Ga3PAs2 [P3m1] was studied in PET-MAD-S 1.6 (machine-learned potential), where its shear modulus (VRH average) equals 43.08 GPa, its VRH Young's modulus equals 106.5 GPa, its C11 equals 132.7 GPa, its C12 equals 38.83 GPa, its C13 equals 30.43 GPa and its C33 equals 142.0 GPa.
Within HSE06@PBE, TlPbCl2Br [Pmma] (pressurized to 3 GPa) is found to have a computed band-gap energy of 2.30 eV.
Within DFT-PBEsol, D023 HfAl3 [I4/mmm] (-2% uniaxial strain along [001]) is found to have a lattice parameter along the a axis of 3.984 Å, a c lattice constant of 16.72 Å, a ρ_calc of 6.495 g/cm^3, a mean nearest-neighbor separation of 2.817 Å, a minimum first-shell coordination distance d_min of Hf of 2.817 Å and a maximum distance from Hf to its first-shell neighbors of 2.958 Å. Experiment gives unstrained HfAl3 (I4/mmm) a density of 6.31 g/cm³ (X-ray). Experiment gives unstrained HfAl3 (ZrAl3 type, I4/mmm) a = 3.989, c = 17.156 Å.
silver tantalate [R-3c] was studied in BLYP, where its V/N equals 12.9 Å³/atom. In experiments on AgTaO3 (R3c), the volume is 12.10 Å³/atom (diffraction).
Co3NiSi8 [Cmmm] was studied in PET-MAD-S 1.6 (machine-learned potential), where its V/N equals 12.5 Å³/atom.
Within PBE+U, ZnFeF5 [P-1] is found to have a V/N of 13.8 Å³/atom.
ordered In1.5Ga0.5O3 [R3] ((0001)-plane biaxial strain: -3%, cell clamped out of plane) was studied in GLLB-SC, where its computed band-gap energy equals 3.45 eV.
Li3CuB4C4 [P2/m] (+3% uniaxial strain along [001], other dimensions held) was studied in DFT-PBEsol, where its energy relative to the unstrained structure equals 3.161 meV per atom and its σ_uniaxial (tensile > 0) equals 4.789 GPa.
TaCo2Al [P4/mmm] was studied in WC, where its electronic density of states near the Fermi level (within about 0.2 eV) equals 0.721 states/eV per atom and its average band velocity magnitude at EF equals 3.738 10⁵ m/s.
Within rigid-ion Morse (force field), ScAlO3 [R3c] (at 4 GPa) is found to have a V/N of 9.9 Å³/atom. As measured, ScAlO3 (Pnma) at ambient pressure has a volume of 9.30 Å³/atom (293 K, diffraction).
MoMnN [P2/c] was studied in DFT (r2SCAN) (remark: doubtful: it includes the strain energy of another functional's geometry), where its ΔHf equals -0.33 eV atom⁻¹.
TaSi [Cmmm] was studied in PET-MAD-S 1.6 (machine-learned potential), where its shear modulus (VRH average) equals 89.84 GPa, its VRH Young's modulus equals 228.9 GPa, its Poisson's ratio from the Hill-averaged bulk and shear moduli equals 0.274, its polycrystalline longitudinal sound velocity equals 5.112 km/s, its transverse acoustic velocity vT in polycrystalline form equals 2.853 km/s and its Debye temperature from elastic constants equals 377.5 K.
Ca3CdO4 [Cmmm] (uniaxial strain ∥ [100]: -1%) was studied in DFT-PBEsol, where its static k value equals 15.6.
ordered Zr0.5Ti0.5O2 [P-4m2] was studied in GW (G0W0@LDA), where its computed min. direct gap equals 3.985 eV. When Zr0.5Ti0.5O2 (alloy, Pbcn) is measured, the band gap is 3.65 eV (diffuse reflectance at room temperature).
Zr2Fe4SnC [P4/mmm] was studied in rSCAN (remark: doubtful: it includes the strain energy of another functional's geometry), where its ΔHf equals 0.63 eV atom⁻¹.
Within hybrid DFT (HSE06), hafnium orthosilicate [P-421m] (pressurized to 5 GPa) is found to have a computed band-gap energy of 4.88 eV. When HfSiO4 (amorphous) at ambient pressure is measured, the band gap is 6.0 eV.
Cs3Na2Cl5 [P4/mmm] was studied in DFT (LDA) (remark: doubtful), where its mh* (harmonic average over directions) equals 1.596 m₀.
LiAg2H6 [P321] (+1.5% biaxial strain in the (10-10) plane) was studied in DFT-PBEsol, where its c lattice constant equals 4.386 Å, its ρ_calc equals 4.655 g/cm^3, its mean nearest-neighbor separation equals 1.825 Å, its minimum first-shell coordination distance d_min of H equals 1.801 Å, its maximum distance from H to its first-shell neighbors equals 1.977 Å and its relative change in the (10-10) interplanar spacing equals -0.989 %.
Hf3SiO8 [C2/m] was studied in DFT-PBEsol, where its computed band-gap energy equals 2.65 eV.
RbZn4As3 [P4/mmm] (-0.75% biaxial strain in the (001) plane) was studied in DFT (r2SCAN), where its energy relative to the unstrained structure equals 0.826 meV per atom and its half-trace of the in-plane stress tensor (compression negative) equals -0.806 GPa.
Within GFN1-xTB (tight binding), Co3Ni2Si10 [Immm] (under biaxial strain of -3% in the (100) plane) is found to have an energy relative to the unstrained structure of 16.14 meV per atom and a half-trace of the in-plane stress tensor (compression negative) of -6.488 GPa.
Within DFT-PBEsol, TiO2 [P6422] (-3% biaxial strain in the (0001) plane) is found to have a conduction-band effective mass of 1.16 m₀. Measurements on unstrained TiO2 (anatase, I41/amd) find an electron mass of 1 m_e (smallest effective mass, slightly oxygen-deficient).
Within DFT (r2SCAN), L12 Fe3Pt [Pm-3m] is found to have an electronic density of states near the Fermi level (within about 0.2 eV) of 0.947 states/eV per atom, an average band velocity magnitude at EF of 3.059 10⁵ m/s, a spin polarization near the Fermi level of -79.92 % and a maximum site-projected spin moment of 3.073 μB. In the lab, it shows an ordered moment of 2.7 μB (ordered fcc, for Fe).
hexaboron monoxide [R-3m] (uniaxial strain ∥ [1-100]: +0.8%) was studied in r²SCAN+rVV10, where its conduction-band effective mass equals 0.33 m₀.